Calculated properties

Within r²SCAN, Sr2NiGa3Ge4 (P-4m2, tetragonal) is found to have a volume of 20.4 Å³ per atom.

Ba6Si2I3Cl (C2/m) was studied in r²SCAN+rVV10, where its volume equals 41.3 Å³ per atom.

Within r²SCAN+rVV10, Y4SiPTe2 (P2/m, monoclinic) is found to have a volume of 26.4 Å³ per atom.

zinc-blende GeSi was studied in r²SCAN, where its volume equals 21.3 Å³ per atom.

Within r²SCAN, BaErAgS3 (C2/m) is found to have a volume of 24.4 Å³ per atom. In the lab, it shows a volume of 24.02 Å³/atom (diffraction).

Within r²SCAN+rVV10, C8H15N3S (P-1, triclinic) is found to have a volume of 8.6 Å³ per atom.

Within r²SCAN, Mg8Rh2Zn (C2/m, monoclinic) is found to have a volume of 18.2 Å³ per atom.

Ti4ZnGa5 (P4/m, tetragonal) was studied in r²SCAN, where its volume equals 15.4 Å³ per atom.